Simulation summary

Compound & Symmetry & Case & experiment & Method & Remark & Result \\
\hline
GaN & - & - & a = 3.19, c = 5.189 Å (wurtzite, 298 K) & BEEF-vdW & - & lattice constant a 3.230 Å; lattice constant c 5.266 Å \\
monoclinic Cs$_{2}$Hg$_{3}$I$_{8}$ & Cm & - & volume 45.23 Å³/atom (294 K, diffraction) & DFT-PBEsol & - & volume 44.6 Å³ per atom \\
titanite-type CaSi$_{2}$O$_{5}$ & - & structure relaxed at the r²SCAN level & volume 10.00 Å³/atom (diffraction) & AFQMC & in a supercell of 16 atoms, carried to the infinite crystal by the RPA & volume 10.1 Å³ per atom \\
orthorhombic CoP & Pnma & - & - & RPBE & - & net magnetic moment 0.00 μB per atom \\
celestine (SrSO$_{4}$) & Pnma & - & volume 12.83 Å³/atom (diffraction) & AM05 & - & volume 13.0 Å³ per atom \\
cubic CeIr$_{2}$ & Fd$\bar{3}$m & - & - & optB88-vdW & - & volume 18.5 Å³ per atom \\
RbPSe6 & Pca21 & - & - & r2SCANh & - & calculated least direct gap 2.75 eV \\
AgSbO3 & Fd-3m & - & optical gap 2.3 eV (at room temperature, by spectroscopic ellipsometry, on a polished pressed pellet) & r2SCAN+rVV10, corrected for spin-orbit coupling & - & calculated least direct gap 0.82 eV \\